L12 PtCu3 / PET-MAD-S 1.6 (machine-learned potential) / ΔH_f: -0.16 eV/atom; vs experimental value: formation enthalpy -43.19 kJ/mol (powder, direct synthesis calorimetry)
As1 Cs3 I9 Sb1 [P3m1, no. 156] / PBE / ΔH_f: -1.00 eV/atom
Al3 As1 P2 [P3m1, no. 156] / PBE / ΔH_f: -0.61 eV/atom
Mo2 P4 Ta1 W1 [P3m1, no. 156] / PET-MAD-S 1.6 (machine-learned potential) (remark: doubtful: it relaxed to a cell whose proportions differ from the given one's by over 8%) / ΔH_f: 0.00 eV/atom
YAlN2 [C2/m] / LDA (remark: doubtful: it includes the strain energy of another functional's geometry) / ΔH_f: -1.58 eV/atom
Sc5Al2N7 [R-3m] / PBE / ΔH_f: -1.66 eV/atom
Pb2FeTaO6 (lead iron tantalate) [P4/mmm, no. 123] / PBE (remark: not the ground state; doubtful: it includes the strain energy of another functional's geometry) / ΔH_f: -1.79 eV/atom
CoP4 (cobalt tetraphosphide) [Immm, no. 71] / PBE+D3(BJ) / ΔH_f: -0.01 eV/atom
ordered Hf0.25Zr0.75Se2 [P-43m, no. 215] / r2SCAN / ΔH_f: -1.28 eV/atom
Al7As4Sb3 [R3m] / PBE / ΔH_f: -0.31 eV/atom
W2C (tungsten semicarbide) [P-31m, no. 162] / PBE / ΔH_f: -0.05 eV/atom; vs experimental value: W2C (P-3m1): formation enthalpy -26.4 kJ/mol (298 K)
Ge2 Sb1 Se5 V1 [P3m1, no. 156] / PBE+D2 (remark: doubtful: it includes the strain energy of another functional's geometry) / ΔH_f: -0.31 eV/atom
Nb3 O8 W1 [C2/m, no. 12] / PBEsol / ΔH_f: -2.42 eV/atom
TaNb3C4 [C2/m] / r2SCAN / ΔH_f: -0.71 eV/atom
ordered In0.75Ga0.25N [P-43m, no. 215] / PBEsol (remark: doubtful: it includes the strain energy of another functional's geometry) / ΔH_f: -0.14 eV/atom
scheelite-type NaO4I [I41/a, no. 88] / MS2 (remark: doubtful: it includes the strain energy of another functional's geometry) / ΔH_f: -0.55 eV/atom; vs experimental value: formation enthalpy -429.3 kJ/mol, or -0.7416 eV/atom (298.15 K)
Sn1 Te5 [Cmcm, no. 63] / optB88-vdW (remark: doubtful: it includes the strain energy of another functional's geometry) / ΔH_f: 0.07 eV/atom
Ca1 Fe2 Hf1 O6 [R32, no. 155] / PBEsol / ΔH_f: -2.23 eV/atom
SnGeS4, sheet / r2SCAN (remark: doubtful: it includes the strain energy of another functional's geometry) / ΔH_f: -0.35 eV/atom
ordered W0.875Mo0.125 [P-4m2, no. 115] / PBE / ΔH_f: 0.09 eV/atom
MgSnSb2 [R3m] / MACE-MPA-0 (machine-learned potential) / ΔH_f: -0.10 eV/atom
Mg2PBr [P-6m2] / rev-vdW-DF2 / ΔH_f: -0.34 eV/atom
O9 Pb3 Sn1 Ti2 [P-3m1, no. 164] / PBE / ΔH_f: -1.99 eV/atom
Co1 Ir2 [P-3m1, no. 164] / SevenNet-0 (machine-learned potential) / ΔH_f: 0.02 eV/atom